DFT results

Compound, Symmetry, Case, Method, Result, experiment
MnZn2, Fd-3m, -, DFT (r2SCAN), density 7.15 g/cm³; energy above competing phases 6 meV/atom; cohesive energy 2.16 eV/atom; states at Fermi level 0.25 per eV per atom, -
VRh3Ge4 (vanadium rhodium germanide), "Pm, No. 6", -, DFT (r2SCAN), formation energy -0.43 eV per atom, -
KLiB2O4, Pmn21, -, hybrid DFT (HSE06), calculated band gap 6.34 eV, -
LiFeGe2O6, "C2/c, No. 15", -, r²SCAN+U, volume 10.9 Å³ per atom, LiFeGe2O6 (P21/c): volume = 11.13 Å³/atom (diffraction)
Cs2LiCeI6, Fm-3m, -, r²SCAN+U, volume 45.4 Å³ per atom, -
Mo2TeBr5, "C2/m, No. 12", NSP calculation, r²SCAN+D4, volume 27.1 Å³ per atom, -
ScCr3S6 (scandium chromium sulfide), "R3, No. 146", -, DFT (r2SCAN), magnetic moment 0.90 μB per atom, -
MnFeIr intermetallic, "I4mm, No. 107", -, DFT (r2SCAN), magnetic moment 0.00 μB per atom, -
(N2O)(Br2), "P2_1, No. 4", -, r²SCAN+rVV10, formation energy 0.07 eV per atom, -
Nb2VCoP2 (niobium vanadium cobalt phosphide), "Pmc2_1, No. 26", -, DFT (r2SCAN), volume 13.3 Å³ per atom, -
Ca4MnS5, R-3m, -, r²SCAN+rVV10, density 2.88 g/cm³; energy above competing phases 29 meV/atom; cohesive energy 4.95 eV/atom, -
Cu2SnSiSe4, "Ama2, No. 40", -, DFT (r2SCAN), density 4.85 g/cm³; energy above competing phases 164 meV/atom; cohesive energy 3.46 eV/atom, -
SrAl2SiN4, Pc, -, hybrid DFT (HSE06), calculated band gap 2.96 eV, -
Ti3V3Si2B, "P-62m, No. 189", -, DFT (r2SCAN), formation energy -0.66 eV per atom, -
Cs3Lu2Mg2Cl13 (cesium lutetium magnesium chloride), "C2, No. 5", -, r²SCAN+rVV10, volume 29.2 Å³ per atom, -
CsBaBr3, Cmcm, -, DFT (PBE), magnetic moment 0.00 μB per atom, -